Simulation summary

MnNiN (space group P4/mmm, tetragonal); r2SCAN+rVV10; density: 6.98 g/cm³; energy above competing phases: 251 meV/atom; cohesive energy: 4.58 eV/atom; states at Fermi level: 0.46 per eV per atom
orthorhombic zinc germanium nitride (space group Pna2₁, orthorhombic); r2SCANh; energy of formation: -0.35 eV per atom
PbSiN2 (space group I-42d); HSE06; theoretical least direct gap: 1.51 eV
rhombohedral yttrium oxyfluoride; HSE06; theoretical least direct gap: 6.65 eV; density: 5.24 g/cm³; energy above competing phases: 10 meV/atom [experimental value: band gap = 7.2 eV (powder), density = 5.23 g/cm³ (rhombohedral, powder, X-ray density, X-ray diffraction)]
Rb2MnP2O7 (space group Cm); r2SCAN+U; density: 3.02 g/cm³; energy above competing phases: 35 meV/atom
Zr₅Sb₃ (space group P6₃/mcm, hexagonal); PBEsol, harmonic; lowest optical phonon at Γ (negative if imaginary) by PBEsol: 43 cm⁻¹; highest phonon at Γ without the LO shift by PBEsol: 274 cm⁻¹; lowest phonon among the waves that double the cell (negative if imaginary) by PBEsol: -46 cm⁻¹; most imaginary phonon (negative, or 0 if there is none) by PBEsol: -46 cm⁻¹; top of the phonon spectrum by PBEsol: 274 cm⁻¹
LaBiI6 (space group P-6); HSE06; theoretical least direct gap: 2.58 eV
K2TiOS2 (space group Cmc21), no spin; PBE; density: 2.02 g/cm³; cohesive energy: 4.50 eV/atom
NiSnO₆H₆ (space group R3, rhombohedral); r2SCAN+U+rVV10; density: 4.10 g/cm³; energy above competing phases: 13 meV/atom
Bi₂AuRb₅ (space group R3̄m, rhombohedral); r2SCAN+rVV10; density: 5.20 g/cm³; energy above competing phases: -19 meV/atom; cohesive energy: 2.13 eV/atom
ZrFeTe (space group F4̄3m, cubic); r2SCAN+rVV10; net moment: 0.00 μB per atom
Hg₂Ag₅Cl₉ (space group C2/m, monoclinic), gap: HSE06, wavelength: 589, thickness: 500; r2SCAN with independent particles and HSE06's gap, at long wavelengths; long-wave refractive index by independent particles: 1.99; long-wave birefringence by independent particles: 0.200
VHf₂N₃ (space group Immm, orthorhombic); r²SCAN; density: 11.28 g/cm³; cohesive energy: 7.01 eV/atom; states at Fermi level: 0.16 per eV per atom
La(OH)₃·5H₂O (space group Cm, monoclinic); r2SCAN+rVV10; volume: 9.3 Å³ per atom
CuSrBa₃O₅ (space group Pmmn, orthorhombic); r²SCAN; lead of parallel spins over the best other order: -56 meV per magnetic atom
VPt (space group P4/mmm); PBE; shear modulus: 142.3 GPa; Young's modulus: 357 GPa
Co₂Sr₇O₁₀ (space group Imm2, orthorhombic); r²SCAN; energy of formation: -2.55 eV per atom
cobalt chloride (CoCl₂) (space group Cmce, orthorhombic); PBE; theoretical least direct gap: 0.41 eV [experimental value: CoCl2 (R-3m): optical gap = 3.35 eV (single crystal, charge-transfer absorption edge)]
Pt₇LaBa (space group R3̄m, rhombohedral); r²SCAN; bulk modulus: 156 GPa
spinel magnesium scandium selenide; diffusion Monte Carlo on cohesion (with LDA's fixed nodes, against r2SCAN+rVV10); correction by diffusion Monte Carlo to the cohesive energy: -0.25 eV per atom
manganese(III) oxide (Mn₂O₃) (space group C2/c, monoclinic); r2SCAN+U; energy of formation: -1.98 eV per atom [experimental value: Mn2O3 (Sc2O3 type, Ia-3): formation enthalpy = -228.7 kcal/mol (298 K)]
ReFeBa₂O₆ (space group P6₃mc, hexagonal); r²SCAN; volume: 13.7 Å³ per atom
ZnTe2O5 (space group Pbcn); r²SCAN; theoretical band gap: 2.72 eV
Cr₂Ag₃F₁₂ (space group P3̄, trigonal); r2SCAN+U; density: 3.13 g/cm³; energy above competing phases: 40 meV/atom
SnZrS₄ (space group P2/m, monoclinic); PBE; energy of formation: -0.91 eV per atom
CuRuCe (space group P4/nmm, tetragonal); r²SCAN; density: 9.51 g/cm³; cohesive energy: 4.97 eV/atom; states at Fermi level: 0.89 per eV per atom
AgLaF₄ (space group P4/mmm, tetragonal); r²SCAN; volume: 16.0 Å³ per atom
Rh8IrAg3Zn12 (space group I4/mmm); r²SCAN; net moment: 0.00 μB per atom
Al₅Cr₃Hf₄ (space group P6̄m2, hexagonal); r²SCAN; largest atomic moment: 2.40 μB; size of the spin polarisation at Fermi level: 12 %
CdCl2-type cadmium bromide; r2SCAN+D4; theoretical excess of a free layer's least direct gap over its band gap: 0.00 eV; depth of a free layer's highest filled level below the vacuum's: 7.61 eV; step in the vacuum level across a free layer: 0.00 eV; theoretical excess of a free layer's band gap over the crystal's: 0.53 eV; net moment of a free layer: 0 μB per nm²
Mo₂LiO₄ (space group P2/m, monoclinic); r2SCAN+U; largest atomic moment: 1.74 μB; magnetisation: 0.00 T
OsFeBa₂O₆ (space group P6₃mc, hexagonal); r²SCAN; volume: 13.7 Å³ per atom